Simulation summary

GGA-PBE gives monoclinic ordered Hf0.5Ti0.5O2 (space group No. 7) ((001) biaxial strain, ε = +0.5%) an E_strain of 0.440 meV per atom and a mean in-plane stress σ∥ (positive = tensile) of 1.515 GPa. As measured, Nb3Pt (Pm-3n) has a volume of 16.96 Å³/atom (diffraction). PET-OMat-S (machine-learned potential) predicts that Cr3Si-type Nb3Pt has a cell volume per atom of 18 Å³ per atom. GGA-PBEsol predicts that MgIn3 (space group Pm-3m) (on the lattice of NaIn3) has a Poisson's ratio (Voigt–Reuss–Hill average) of 0.405, an aggregate compressional wave velocity VP of 2.842 km s⁻¹, a polycrystalline transverse sound velocity of 1.138 km s⁻¹ and a Debye temperature from elastic constants of 132.3 K. GGA-PBE predicts that Ga6AlN7 (space group C2/m) (+1% biaxial strain in the (100) plane, other dimensions held) has an E_strain of 2.931 meV per atom and a mean in-plane stress σ∥ (positive = tensile) of 4.800 GPa. In experiments on unstrained Ru (P63/mmc), the volume is 13.57 Å³/atom (diffraction). GFN1-xTB (tight binding) gives Ru ((0001) biaxial strain, ε = +2.25%) a cell volume per atom of 15 Å³ per atom. GGA-PBEsol gives MnFe2 (space group C2/m) (-1.2% uniaxial strain along [001]) a longest Mn–X distance (X = first-shell neighbor) of 2.468 Å and a mean transverse strain ε_trans of 0.237 %. In the lab, MoN (P63mc) shows a bulk modulus of 345 GPa (powder, synchrotron X-ray diffraction in a diamond anvil cell). GGA-PBEsol gives hexagonal MoN (space group No. 194) a bulk modulus K of 383 GPa. GGA-PBE predicts that CuPt-ordered GaP0.5As0.5 (space group No. 160) has a cell volume per atom of 23 Å³ per atom. GGA-PBE predicts that monoclinic In2GaAl2P5 (space group No. 8) has a CBM effective mass of 0.12 m0. GFN1-xTB (tight binding) predicts that monoclinic ordered In0.5Ga0.5N (space group No. 8) (+1.5% uniaxial strain parallel to [100]) has a cell volume per atom of 15 Å³ per atom. GGA-PBE predicts that W2MoO9 (space group P-3m1) (+3% biaxial strain in the (0001) plane, other dimensions held) (remark: doubtful) has an E_strain of 35.17 meV per atom. When TaGa3 (I4/mmm) is measured, the volume is 16.05 Å³/atom (diffraction). TPSS gives TiAl3-type TaGa3 a cell volume per atom of 16 Å³ per atom.